Calculated properties

Task: estimate the DFT (PBEsol) result for orthorhombic Mn2AuAl (space group Pmmm, No. 47).
Answer: magnetic moment per atom 1.49 Bohr magnetons per atom

Q: What does DFT (PBEsol) give for double perovskite barium nickel tungstate (shear strain of +4.5% between the [110] and [001] directions)?
A: The magnetic moment per atom is 0.20 Bohr magnetons per atom.

Task: estimate the DFT (PBE) result for orthorhombic YMnGe3 (space group Cmmm, No. 65).
Answer: magnetic moment per atom 0.00 Bohr magnetons per atom

Q: What does DFT (PBE) give for hexagonal Y3Ni13B2 (space group P6/mmm, No. 191) (biaxially strained by +1.5% in the (0001) plane, cell otherwise fixed)?
A: The magnetic moment per atom is 0.07 Bohr magnetons per atom.
In experiments on unstrained Y3Ni13B2 (phase not stated), the saturation moment per atom is 0.0139 μB (5 K, in 5 T, weak ferromagnetism).

Q: What does DFT (PBE) give for β-LiVAsO5 (ε = +1.5% along [100], all other strain components zero)?
A: The magnetic moment per atom is 0.12 Bohr magnetons per atom.

Task: estimate the PBE+U result for rhombohedral CrAl3O6 (space group R3, No. 146).
Answer: magnetic moment per atom 0.30 Bohr magnetons per atom

Q: What does AM05 give for a free-standing 2D crystal of ordered VS1.5Se0.5?
A: The magnetic moment per atom is 0.22 Bohr magnetons per atom.

Task: estimate the r2SCAN meta-GGA result for Ba2AsVO6 (space group P4/mmm) (on the lattice of Ba2SbVO6).
Answer: magnetic moment per atom 0.05 Bohr magnetons per atom

Q: What does r2SCAN meta-GGA give for cubic cobalt metal (Co) (space group Fm-3m, No. 225)?
A: The magnetic moment per atom is 1.86 Bohr magnetons per atom.
Experiment gives it a saturation moment per atom of 1.7 μB (close-packed cubic).

Task: estimate the r2SCAN meta-GGA result for MnPtGeSi (space group P21).
Answer: magnetic moment per atom 0.56 Bohr magnetons per atom

Task: estimate the DFT (PBE) result for PdCuCo4 (space group P4/mmm).
Answer: magnetic moment per atom 1.33 Bohr magnetons per atom

Q: What does DFT-LDA give for trigonal WVS3Se (space group P3m1, No. 156)?
A: The magnetic moment per atom is 0.00 Bohr magnetons per atom.

Task: estimate the BLYP result for tetragonal Sr2CoMnO5 (space group P4/mmm, No. 123) (-1.2% axial strain in the [001] direction).
Answer: magnetic moment per atom 0.61 Bohr magnetons per atom

Task: estimate the r2SCAN meta-GGA result for cubic GdPtHgMg (space group F-43m, No. 216) (at 4.5 GPa).
Answer: magnetic moment per atom 1.82 Bohr magnetons per atom

Task: estimate the optB88-vdW result for tetragonal CaAgCoAs2 (space group I-4m2, No. 119) (-0.5% (001) biaxial strain).
Answer: magnetic moment per atom 0.00 Bohr magnetons per atom

Q: What does LDA (VWN) give for tetragonal Fe3Ni2 (space group I4/mmm, No. 139)?
A: The magnetic moment per atom is 1.80 Bohr magnetons per atom.
Experimentally, Fe0.6Ni0.4 (alloy, Fm-3m) has a saturation moment per atom of 1.78 μB (magnetisation).

Q: What does vdW-DF-C09 give for monoclinic FeCr2S2Se2 (space group C2/m, No. 12)?
A: The magnetic moment per atom is 0.29 Bohr magnetons per atom.

Q: What does DFT (PBE) give for orthorhombic ZrVN2 (space group Pmmm, No. 47) (shear strain of +1.12% between the [001] and [010] directions)?
A: The magnetic moment per atom is 0.00 Bohr magnetons per atom.

Q: What does r2SCANh+D4 give for tetragonal protactinium(IV) chloride (PaCl4) (space group I4_1/amd, No. 141)?
A: The magnetic moment per atom is 0.20 Bohr magnetons per atom.

Task: estimate the HSE06 hybrid DFT result for NaVP2S7 (space group C2).
Answer: magnetic moment per atom 0.18 Bohr magnetons per atom

Q: What does DFT (PBE) give for cubic Ba2TiRuO6 (space group Fm-3m, No. 225) (Fm-3m starting geometry)?
A: The magnetic moment per atom is 0.20 Bohr magnetons per atom.

Q: What does DFT (PBE) give for tetragonal La2RuVO6 (space group P4/mmm, No. 123) (at 5 GPa) (remark: doubtful)?
A: The magnetic moment per atom is 0.11 Bohr magnetons per atom.

Task: estimate the DFT-LDA result for spinel cadmium selenochromite.
Answer: magnetic moment per atom 0.86 Bohr magnetons per atom
Experiment gives it a saturation moment per atom of 0.803 μB (spinel).

Task: estimate the revTPSS result for CoIrPt2CuAl5 (space group Pm).
Answer: magnetic moment per atom 0.05 Bohr magnetons per atom

Q: What does r2SCANh give for triclinic sodium nickelate (NaNiO2) (space group P-1, No. 2)?
A: The magnetic moment per atom is 0.00 Bohr magnetons per atom.

Q: What does r2SCAN+rVV10 give for a free-standing 2D crystal of vanadium(III) oxide bromide (VOBr) (lattice parameters set to TiOBr values)?
A: The magnetic moment per atom is 0.67 Bohr magnetons per atom.

Task: estimate the r2SCAN meta-GGA result for monoclinic ordered Sr0.25Ca0.75MnO3 (space group Pm, No. 6).
Answer: magnetic moment per atom 0.60 Bohr magnetons per atom

Task: estimate the WC result for Fe2Cu2InAl (space group P-6m2) (at 2.5 GPa).
Answer: magnetic moment per atom 0.72 Bohr magnetons per atom

Task: estimate the r2SCAN meta-GGA result for rhombohedral Cd3Pr (space group R-3m, No. 166).
Answer: magnetic moment per atom 0.00 Bohr magnetons per atom

Task: estimate the DFT (PBE) result for trigonal Cs2MnCuI6 (space group P-3m1, No. 164).
Answer: magnetic moment per atom 0.40 Bohr magnetons per atom

Task: estimate the WC result for L12 MnNi3 (space group Pm-3m).
Answer: magnetic moment per atom 1.10 Bohr magnetons per atom
Experimentally, it has a saturation moment per atom of 1.02 μB (atomically ordered).

Task: estimate the DFT (PBEsol) result for cubic Rb2AgMnF6 (space group Fm-3m, No. 225) (+1.6% axial strain in the [111] direction).
Answer: magnetic moment per atom 0.40 Bohr magnetons per atom